PET-OMat-S (machine-learned potential) predicts that monoclinic CaSb₂ (space group #11) has a highest zone-centre vibration of the computed cell of 177.5 cm⁻¹.
MACE-MPA-0+D3(BJ) (machine-learned potential) gives monoclinic Rh₂As₂SeS (space group #6) a highest zone-centre vibration of the computed cell of 312.8 cm⁻¹ and an energy of mixing from RhAsS and RhAsSe in the Pmn21 structure of 11.04 meV/atom.
PET-OMAD-S+D3(BJ) (machine-learned potential) predicts that monoclinic Ag₂HgSnSe₃S (space group #8) has a highest zone-centre vibration of the computed cell of 322.1 cm⁻¹ and an energy of mixing from Ag2HgSnS4 and Ag2HgSnSe4 in the I-42m structure of -0.609 meV/atom.
rVV10 predicts that tetragonal InF (space group #129) has a highest zone-centre vibration of the computed cell of 233.8 cm⁻¹.
MACE-MPA-0 (machine-learned potential) gives tetragonal Ti₃Nb₂Co (space group #123) a highest zone-centre vibration of the computed cell of 258.0 cm⁻¹.
PET-MAD-S 1.6 (machine-learned potential) predicts that MoRh2Cu (space group I4/mmm) has a highest zone-centre vibration of the computed cell of 240.7 cm⁻¹.
DFT-PBEsol gives cubic double perovskite Sr₂MnWO₆ (remark: doubtful) a highest zone-centre vibration of the computed cell of 777.6 cm⁻¹.
PET-MAD-S 1.6 (machine-learned potential) gives orthorhombic Au₂B (space group #58) (remark: doubtful: it relaxed to a cell whose proportions differ from the given one's by over 8%) a highest zone-centre vibration of the computed cell of 492.6 cm⁻¹.
DFT-HSE06 gives triclinic Cd₄Zn₂Se₂Te₃S (space group #1) a highest zone-centre vibration of the computed cell of 274.5 cm⁻¹ and an energy of mixing from Cd2ZnSeTe2 and Cd2ZnSeS2 in the Cmc21 structure of 10.71 meV/atom.
DFT-HSE06 predicts that triclinic Ba₂CaB₂Se₅S (space group #1) has a highest zone-centre vibration of the computed cell of 830.7 cm⁻¹ and an energy of mixing from Ba2CaB2S6 and Ba2CaB2Se6 in the C2/m structure of 1.626 meV/atom.
rVV10 predicts that triclinic WOI₄ (space group #2) has a highest zone-centre vibration of the computed cell of 769.1 cm⁻¹.
MACE-MPA-0 (machine-learned potential) gives NbRu2RhAl2 (space group P2/m) a highest zone-centre vibration of the computed cell of 312.7 cm⁻¹.
DFT-r2SCAN predicts that tetragonal FeTaO₄ (space group #119) (-2.4% isotropic strain within the (001) plane) has a highest zone-centre vibration of the computed cell of 995.7 cm⁻¹, an energy relative to the unstrained cell of 14.22 meV/atom and a mean in-plane stress, positive in tension of -7.624 GPa.
DFT-HSE06 predicts that MgZnCdSSe2 (space group Cc) has a highest zone-centre vibration of the computed cell of 337.9 cm⁻¹ and an energy of mixing from MgCd2SSe2 and MgZn2SSe2 in the Cmc21 structure of 1.029 meV/atom.
DFT-r2SCAN predicts that monoclinic AcLuO₃ (space group #8) (remark: doubtful: the cell's symmetry or starting geometry may have kept it from a lower structure) has a highest zone-centre vibration of the computed cell of 557.1 cm⁻¹ and an energy of mixing from Ac2O3 and Lu2O3 in the P-3m1 structure of 100.4 meV/atom.
DFT-r2SCAN gives monoclinic CsTlPdS₂ (space group #8) a highest zone-centre vibration of the computed cell of 318.7 cm⁻¹.
DFT-PBEsol gives zinc-blende HgTe a highest zone-centre vibration of the computed cell of 132.1 cm⁻¹.
SevenNet-0 (machine-learned potential) predicts that TiVN2 (space group C2/m) has a highest zone-centre vibration of the computed cell of 532.8 cm⁻¹.
DFT-r2SCAN predicts that monoclinic CuHg₂GaTe₃S (space group #8) has a highest zone-centre vibration of the computed cell of 286.7 cm⁻¹ and an energy of mixing from CuHg2GaTe4 and CuHg2GaS4 in the I-42m structure of 19.92 meV/atom.
DFT-HSE06 predicts that triclinic Sr₃CaPb₂Sn₂O₁₂ (space group #1) has a highest zone-centre vibration of the computed cell of 693.5 cm⁻¹ and an energy of mixing from Sr2PbSnO6 and Ca2PbSnO6 in the P21/c structure of 6.019 meV/atom.
DFT-HSE06 predicts that NaMnSb (space group P4/nmm) (-1.5% uniaxial strain along [100], other dimensions held) has a highest zone-centre vibration of the computed cell of 207.6 cm⁻¹, a largest spin moment on one atom of 4.582 μB, an energy relative to the unstrained cell of 1.132 meV/atom and a uniaxial stress, positive in tension of -0.942 GPa. When unstrained NaMnSb (P4/nmm) is measured, the ordered moment is 4.08 μB (powder, for Mn, 24 K, neutron diffraction).
HSE06+D3 gives orthorhombic Bi₂S₂BrCl (space group #25) a highest zone-centre vibration of the computed cell of 291.5 cm⁻¹.
HSE06+D3 predicts that Y2Cl2IBr3 (space group P1) has a highest zone-centre vibration of the computed cell of 259.2 cm⁻¹ and an energy of mixing from YClBr2 and YClI2 in the C2/m structure of 2.347 meV/atom.
DFT-PBEsol predicts that cubic La₆SnSiC₂ (space group #225) has a highest zone-centre vibration of the computed cell of 400.0 cm⁻¹, a Poisson's ratio (Hill average) of 0.242, a longitudinal speed of sound in a polycrystal of 4.403 km/s, a transverse speed of sound in a polycrystal of 2.570 km/s and an elastic Debye temperature of 284.2 K.